formula & space group & system & theory & result & experiment \\
\hline
orthorhombic InAl2N3 & Cmc21, orthorhombic & under biaxial strain of +2% in the (001) plane & r²SCAN & lattice parameter a 9.955 angstrom; unit-cell edge length b 5.723 angstrom; c 5.133 angstrom; volumetric mass density 4.788 g/cc; average nearest-neighbour interatomic distance 1.953 angstrom; distance from nitrogen to the closest atom in its first coordination shell 1.903 angstrom & - \\
tetragonal ZrSi5N8 & I-4, tetragonal & - & PET-OMat-S (machine-learned potential) & lowest ω_opt(Γ) (< 0 if imaginary) 97.23 cm^-1 & - \\
hexagonal ordered Sn1.5Ge0.5C & P63mc, hexagonal & under biaxial strain of +1.5% in the (11-20) plane & PET-OMAD-S (machine-learned potential) & E(ε) − E(0) 3.802 meV/atom; mean in-plane stress (negative in compression) 2.073 GPa & - \\
rhombohedral CuInTe2 & R-3m, rhombohedral & - & PET-OMat-S (machine-learned potential) & elastic stiffness constant C44 29.09 GPa; Poisson's ratio (Voigt–Reuss–Hill average) 0.352; polycrystalline P-wave velocity 3.394 km/s; speed of sound (shear waves, polycrystal) 1.623 km/s; Debye temperature derived from elastic moduli 185.3 K & CuInTe2 (I-42d): longitudinal speed of sound = 3.52 km/s (at room temperature, by ultrasonic pulse-echo, on a polycrystal), transverse speed of sound = 1.853 km/s (polycrystal, 295 K, ultrasonic pulse-echo); CuInTe2 (chalcopyrite, I-42d): Debye temperature = 195 K (calorimetric, 0 K value, low-temperature specific heat); CuInTe2 (I-42d): Poisson's ratio = 0.313 \\